HSE06 run on CaLiGa3 [I-4m2] finished: calculated band gap = 0.00 eV
PBEsol run on Zr5AlC6 [C2/m] finished: density of electronic states g(E) within roughly 0.4 eV on either side of the Fermi level = 0.335 states/eV per atom
PBEsol run on CdMg3F8 [Cmmm], (100)-plane biaxial strain: +3% finished: calculated E_g (direct) = 4.949 eV
LDA run on HfZrZn2Ga4 [I4/mmm], +1% biaxial strain in the (110) plane finished: density of electronic states g(E) within roughly 0.2 eV on either side of the Fermi level = 0.285 states/eV per atom
TPSS run on cubic calcium metasilicate perovskite [Pm-3m], (001)-plane biaxial strain: -1.5% (remark: doubtful) finished: hole effective mass (harmonic mean over directions) = 0.891 m₀
LDA run on Zr3Se2 [I4/mmm], at p = 4.5 GPa finished: density of electronic states g(E) within roughly 0.2 eV on either side of the Fermi level = 0.504 states/eV per atom
r²SCAN run on CoPtNi4Al8 [P2/m] finished: average of the 14 shortest interatomic distances from the Pt site = 2.675 angstrom
PBEsol run on InAg [P4mm], input structure in space group P4mm finished: heat of formation = 0.01 eV per atom
HSE06 run on Mo2Cr3C2 [C2/m] finished: compression modulus = 344 GPa
LDA run on TiNiAl6 [C2/m] finished: average volume per atom = 14.2 A^3/atom
SevenNet-0 (machine-learned potential) run on tetragonal strontium stannate finished: average volume per atom = 13.8 A^3/atom; vs measured: SrSnO3 (Pnma): volume = 13.13 Å³/atom (diffraction)
SG4 run on Cu3AuPd [C2/c], +1.5% [010]/[100] shear strain finished: density of electronic states g(E) within roughly 0.2 eV on either side of the Fermi level = 0.314 states/eV per atom
AM05 run on ScKTe2 [R-3m] finished: elastic Debye temperature θ_D = 214.6 K
MACE-MPA-0 (machine-learned potential) run on Co6N [P-31m] finished: Hill-averaged shear modulus G_H = 88.38 GPa, Young's modulus (Voigt–Reuss–Hill average) = 228.1 GPa, c11 = 311.1 GPa, c12 = 126.8 GPa, c13 = 108.8 GPa, c33 = 320.5 GPa
HSE06 run on SnGe2C3Si2 [P1] finished: distance from silicon to the furthest atom in its first coordination sphere = 1.973 angstrom
r²SCAN run on Al2CuCoRu2Ti2 [P-4m2], ordered P-4m2 structure with 67% unlike-atom pairs finished: density of electronic states g(E) within roughly 0.4 eV on either side of the Fermi level = 0.358 states/eV per atom, energy difference ΔE with respect to the P-4m2 arrangement having 100% dissimilar-atom pairs = -22.43 meV/atom
r2SCAN+rVV10 run on PbSnO2Br2 [P4mm] finished: density of electronic states g(E) within roughly 0.2 eV on either side of the Fermi level = 0.460 states/eV per atom
SevenNet-l3i5 (machine-learned potential) run on NbTlNa2O4 [I-42m] finished: heat of formation = -1.95 eV per atom
HSE06 run on Pd6Pt2Fe [C2/m], +1.5% [001]/[010] shear strain finished: calculated band gap = 0.00 eV
LDA run on LuLiS2 [R-3m], (0001)-plane biaxial strain: -1.5% finished: calculated E_g (direct) = 2.798 eV
r²SCAN run on CrOs3 [Pmmn] finished: density of electronic states g(E) within roughly 0.2 eV on either side of the Fermi level = 0.763 states/eV per atom
HSE06 run on CuBaSeF [P4/nmm], in the SrCuSeF lattice finished: average nearest-neighbor distance ⟨d_NN⟩ = 2.518 angstrom, average of the 4 shortest interatomic distances from the Ba site = 2.558 angstrom
optPBE-vdW run on CoIrSc2 [Fm-3m] (remark: doubtful: it includes the strain energy of another functional's geometry) finished: energy difference ΔE with respect to the P4/mmm arrangement having 67% dissimilar-atom pairs = -17.94 meV/atom
SevenNet-0 (machine-learned potential) run on BaLaFeBiO6 [Cm] finished: average volume per atom = 14.8 A^3/atom
HISS run on Cu4AgDy [F-43m] finished: calculated band gap = 0.00 eV
PBEsol run on Li2SrBaP2 [P-3m1] finished: heat of formation = -0.98 eV per atom
r²SCAN run on MgCd3Zn2O6 [Cm] finished: hole effective mass (harmonic mean over directions) = 0.513 m₀
PBEsol run on Zn2Hg3S2Te3 [Imm2] finished: average volume per atom = 27.9 A^3/atom
PBEsol run on YRu2Li3 [P6/mmm] finished: heat of formation = 0.16 eV per atom
vdW-DF-C09 run on Ta6V2Pd [Immm], +1% uniaxial strain along [010] finished: density of electronic states g(E) within roughly 0.2 eV on either side of the Fermi level = 0.907 states/eV per atom
HISS+SOC run on NiLaAs2 [P4/nmm], (001)-plane biaxial strain: +2% finished: density of electronic states g(E) within roughly 0.2 eV on either side of the Fermi level = 0.355 states/eV per atom, strain-induced change in total energy = 8.362 meV/atom, average of the two in-plane principal stresses (tension taken as positive) = 3.092 GPa
PBEsol run on CoAlMoTi3 [Amm2] finished: heat of formation = -0.31 eV per atom